Within HSE03, a neutral O vacancy in Ba3SiO (Imma) (30-atom cell) is found to have a theoretical widest DOS gap near the Fermi level E_F of 0.257 eV and a theoretical HOMO-LUMO gap of 0.000 eV. Measurements on undoped Ba3SiO (orthorhombic inverse perovskite, Pnma) find a band gap of 0.62 eV (ceramic, 300 K, diffuse reflectance).
Within DFT-LDA, a neutral carbon-on-zinc antisite in C2 Mn3 Zn1 (#194) (48 atoms per supercell) is found to have a D(E) averaged from about 0.4 eV below to about 0.4 eV above E_F of 0.686 states/eV per atom, a DOS spin polarization near E_F of -7.34 %, a net spin magnetization integrated over the cell of 38.12 μB and a max. atomic spin moment m_s of 1.938 μB.
Mn substituting for V (14-fold site) in V8W (I4/mmm) (1 in 24) was studied in HSEsol, where its D(E) averaged from about 0.4 eV below to about 0.4 eV above E_F equals 0.965 states/eV per atom.
Pb3 Se2 Sn1 Te2 (#8) was studied in TM (remark: doubtful), where its hole effective mass (harmonic mean over directions) equals 0.178 m₀.
A sheet of NpSe3 (P21/m) (2 layers) was studied in PBEsol+D4, where its electron work function equals 5.37 eV.
Mo12 Nb1 Ta1 Ti2 (#139) was studied in v2-sregTM, where its D(E) averaged from about 0.4 eV below to about 0.4 eV above E_F equals 0.653 states/eV per atom.
Within SevenNet-0 (machine-learned potential), the (101) surface of CrNi4 (I4/m) (8.7 Å film) is found to have a surface energy per unit area of 2.44 J/m^2.
Co1 Ni4 (#166) was studied in SevenNet-0 (machine-learned potential), where its ΔH_f equals 0.02 eV atom⁻¹.
Within DFT (PBEsol), ordered Hf0.5Zr0.5Si2 (#2) is found to have a ΔH_f of -0.71 eV atom⁻¹.
A neutral vacancy on the nickel sublattice in Al6 Co1 Ni2 Ru3 (#139) (24 atoms per supercell) was studied in DFT-LDA, where its D(E) averaged from about 0.4 eV below to about 0.4 eV above E_F equals 0.312 states/eV per atom.
Within DFT (PBEsol), a (11-20) film of V2IrC (about 7 Å thick (on the ordered crystal's own axes), with Co for the outermost Ir) is found to have an average distance from each atom to its closest neighbor of 2.073 Å, a separation of the outermost nuclei along the surface normal of 5.807 Å and a nearest-neighbor distance between a substituted site and the rest of the film of 2.342 Å.
Within DFT (PBEsol), a sheet of Bi4Sb2SeTe8 is found to have an E_vac − E_CBM of 4.49 eV.
Manganese on the titanium site (site 5 of 5) in Si8 Ti7 V1 (#47) (1-in-14 replacement) was studied in r2SCAN meta-GGA, where its substitution energy equals 0.76 eV.
Gold on the copper site in Cu1 Ge1 Sr1 (#129) (1-in-8 replacement) was studied in r2SCAN meta-GGA, where its D(E) averaged from about 0.4 eV below to about 0.4 eV above E_F equals 0.487 states/eV per atom.
Within HSE06 hybrid DFT, ordered In0.6Ga0.4Sb (100) (#119) (6.7 Å thin film) is found to have a theoretical smallest valence-to-conduction band gap at the same k-point of 0.706 eV.
Mercury on the aluminum site (site 4 of 4) in ordered Ga0.125Al0.875As (#38) (1-in-21 replacement) was studied in DFT (PBEsol), where its theoretical widest DOS gap near the Fermi level E_F equals 1.192 eV and its theoretical HOMO-LUMO gap equals 0.000 eV.
Within r2SCAN meta-GGA, Ca2BiSb (R3m) is found to have an atomic volume of 34.0 Å³/atom.
Co1 Ru1 Si2 (001) (#4) (9.2 Å thin film) was studied in DFT (PBEsol), where its net magnetic moment μ equals 0.00 μB/atom.
Within AM05+U+SOC, As1 Se3 Y4 (#221) is found to have a D(E) averaged from about 0.4 eV below to about 0.4 eV above E_F of 0.434 states/eV per atom.
B82-Zr2Al (#194) was studied in PET-OMAD-S (machine-learned potential), where its atomic volume equals 19.9 Å³/atom.
Fe1 Ni3 (100) (#129) (6.1 Å thin film) was studied in SOGGA, where its electron work function equals 4.44 eV.
Within r²SCAN+rVV10, As1 Ga1 In1 N1 (010) (#8) (7.4 Å thin film) is found to have an E_vac − E_CBM of 4.46 eV.
Cl3 K1 Mn1 (#11) was studied in DFT (PBEsol) (remark: not the ground state), where its net magnetic moment μ equals 1.00 μB/atom.
Within PBEsol+D3, a neutral C vacancy (site 3 of 4) in M-carbon (C) (C2/m) (32-atom cell) is found to have a net spin magnetization integrated over the cell of 2 μB and a max. atomic spin moment m_s of 0.508 μB.